Calculated properties

Compound; Space group; Functional; Formation energy per atom [eV per atom]; expt.
D022 tantalum trialuminide; -; r2SCAN+rVV10; -0.36; formation enthalpy = -26.1 kcal/mol (298 K)
BiCdO2Cl; C2/m; r2SCAN+rVV10; -1.25; -
Zn2GaSe3Br; P1, triclinic; r2SCAN+rVV10; -0.81; -
TbTh2Al6; Cmmm, orthorhombic; DFT (r2SCAN); -0.49; -
Pd8H; F-43m, cubic; DFT (r2SCAN); -0.01; -
LuInO3; R-3, rhombohedral; DFT (PBEsol); -2.58; -
HoWSiB2; P2_1/m, monoclinic; DFT (r2SCAN); -0.58; -
Rh3Si2Te4; P2_1/c, monoclinic; r2SCAN+rVV10; -0.52; -
BaAcAl6; Pmma; DFT (r2SCAN); -0.34; -
La3ThN4; P4/mmm; DFT (PBE); -1.38; -
PrZrGe; I4/mmm, tetragonal; DFT (r2SCAN); -0.75; -
BaSiAs2; I-42d, tetragonal; DFT (r2SCAN); -0.79; -
CsAu3S2; P-3m1; r2SCAN+rVV10; -0.52; -
Ta3Ru2CuSn3; Cc; DFT (r2SCAN); -0.16; -
Ba2Ir; Fm-3m; DFT (PBE); -0.13; -
HfCd2B; P-3m1; DFT (r2SCAN); -0.42; -
Pr2Rh3Ge; R-3m, rhombohedral; DFT (r2SCAN); -0.83; -
OsTeS; P213; r2SCAN+rVV10; -0.26; -
NaLi2BaH5; P4/mmm, tetragonal; DFT (r2SCAN); -0.47; -
GaTeI; Pnnm, orthorhombic; r2SCAN+rVV10; -0.48; -
PdAsSe; P213; DFT (r2SCAN); -0.38; -
LaPt2B; P6_222, hexagonal; r2SCAN+rVV10; -0.99; -
BaSnOI2; C2/m; r2SCAN+rVV10; -1.75; -
CuSe2; Pnnm; DFT (PBE); -0.09; formation enthalpy = -43.1 kJ/mol (at 298 K, by calorimetry)
beryllium; P6_3/mmc, hexagonal; DFT (r2SCAN); 0.00; -
CsTl3Cl4; I4mm; r2SCAN+rVV10; -1.48; -
Li3La2P3; R-3m, rhombohedral; r2SCAN+rVV10; -1.32; -
Sr3H2(BH4)2F2; P-1; DFT (r2SCAN); -1.14; -
GeSi4O(AsO4)6; R-3, rhombohedral; DFT (r2SCAN); -1.85; -
La5Ni2Ir3; Immm, orthorhombic; r2SCAN+rVV10; -0.55; -
ScZrNi2Pb2; R3m, rhombohedral; DFT (r2SCAN); -0.47; -
LaAuAl; Pnma, orthorhombic; DFT (r2SCAN); -0.80; -